Calculated properties

At the Stillinger-Weber (force field) level, orthorhombic Cd4SSe2Te [Pmm2, no. 25] (+2% uniaxial deformation along [010], cell otherwise fixed) shows a strain energy per atom of 3.059 meV per atom and a uniaxial stress σ (positive in tension) of 1.718 GPa.
According to PET-OMat-S (machine-learned potential), ZrHfN2 [P-6m2] has an elastic constant C44 of 114.1 GPa, a polycrystalline Poisson's ratio ν (Hill average) of 0.252, a longitudinal wave speed c_L in a polycrystal of 6.408 km/s, a polycrystalline transverse sound velocity of 3.689 km/s and an elastic-constant Debye temperature T_D of 533.6 K.
According to rev-vdW-DF2, hexagonal BN (applied [11-20]–[1-100] shear of +1.12%) has a mean nearest-neighbour distance of 1.445 angstrom, a smallest first-neighbour distance of nitrogen of 1.445 angstrom and a d_max from N to its first coordination shell of 1.453 angstrom.
According to PBE, monoclinic CoFe6 [C2/m, no. 12] (-1.5% uniaxial deformation along [001], cell otherwise fixed) has a net magnetization of 2.3 μB/atom.
At the PET-OMAD-S (machine-learned potential) level, trigonal C2NbTa [P-3m1, no. 164] shows an isotropic shear modulus μ (Hill approximation) of 163.2 GPa, a Hill-averaged Young's modulus of 411.5 GPa, an elastic constant C11 of 468.6 GPa, an elastic constant C12 of 117.3 GPa, an elastic constant C13 of 213.4 GPa and an elastic constant C33 of 613.3 GPa.
According to rev-vdW-DF2, TaWSe4 [P-6m2] (+0.75% uniaxial strain along [11-20]) has a density of states within about 0.2 eV of the Fermi energy of 0.419 states/eV per atom.
As measured, SnO2 (Pbcn) has a band gap of 3.74 eV (film, optical transmission). At the HSE06 level, SnO2 [Pbcn] (on the lattice of PbO2) shows a computed E_g^dir of 1.310 eV.
At the HSE06@PBE level, hexagonal B2NP [P-6m2, no. 187] shows a computed E_g of 0.7 eV.
Experimentally, AlN (P63mc) has a band gap of 6.2 eV (adamantine, 300 K). At the B3PW91 level, wurtzite AlN [P63mc] shows a computed E_g^dir of 5.906 eV.
At the PBE level, W2CrN3 [P-6m2] (on the lattice of W2MoN3) shows a mean nearest-neighbour distance of 2.166 angstrom and a mean distance d_avg of the 6 nearest atoms from the Cr site of 2.257 angstrom.
According to r2SCAN, monoclinic C4NbTa3 [C2/m, no. 12] (+2% (001) biaxial strain) has a density of states within about 0.2 eV of the Fermi energy of 0.335 states/eV per atom, a strain energy per atom of 18.59 meV per atom and a direction-averaged in-plane stress σ_ip (positive for tension) of 13.02 GPa.
According to HSE06@PBE, SnSiO4 [Pmn21] (+1% biaxial strain in the (001) plane) has a computed E_g of 3.4 eV.
At the PBEsol level, orthorhombic GeO8SiSn2 [Cmmm, no. 65] (at a pressure of 2 GPa) shows a V/N of 10 Å3/atom.
At the PBE+D3(BJ) level, monoclinic AgCuF4 [P21/c, no. 14] (applied [001]–[010] shear of +2.4%) shows a mean nearest-neighbour distance of 1.916 angstrom and a smallest first-neighbour distance of fluorine of 1.860 angstrom.
When TaFeSb (F-43m) is measured, the band gap is 0.53 eV (room-temperature FTIR reflectance). According to HSE03, half-Heusler TaFeSb [F-43m] has a computed E_g of 1.4 eV.
At the MACE-MPA-0 (machine-learned potential) level, Ti2N2O [Cmc21] shows a lowest zone-centre optic mode frequency (negative when imaginary) of 79.70 cm-1.
At the PW91 level, rock-salt CdSe (under uniaxial strain of +3.6% in the [111] direction) (remark: doubtful) shows a density of states within about 0.2 eV of the Fermi energy of 0.192 states/eV per atom.
According to PBEsol+D3(BJ), orthorhombic O3SnSr [Pnma, no. 62] has an energy difference ΔE with respect to the Pm-3m phase of -53.02 meV per atom.
According to PBE, cubic AlCoMnTa [F-43m, no. 216] (under uniaxial strain of -0.75% in the [110] direction) has a strain energy per atom of 0.729 meV per atom and a uniaxial stress σ (positive in tension) of -2.377 GPa.
At the LDA level, monoclinic Ge3Si5V2W2 [Pm, no. 6] (remark: doubtful: it includes the strain energy of another functional's geometry) shows an enthalpy of formation of -0.3 eV/atom.
At the SevenNet-l3i5 (machine-learned potential) level, layered perovskite Li2O7SrTa2 [I4/mmm, no. 139] (biaxially strained by +2.4% in the (001) plane, cell otherwise fixed) shows a strain energy per atom of 17.36 meV per atom and a direction-averaged in-plane stress σ_ip (positive for tension) of 8.939 GPa.
At the PBEsol+U+SOC level, BeZnSeTe [P3m1] shows a hole effective mass (harmonic mean over directions) of 0.257 m_e.
At the PBEsol level, an ultrathin sheet of GaN shows an in-plane ⟨Y_2D⟩ of 107.3 N/m.
At the PBE level, monoclinic GeMgN4Sn2 [C2, no. 5] (applied [001]–[010] shear of +3%) shows a hole effective mass (harmonic mean over directions) of 0.840 m_e, a strain energy per atom of 1.402 meV per atom and a shearing stress (τ) of 0.986 GPa.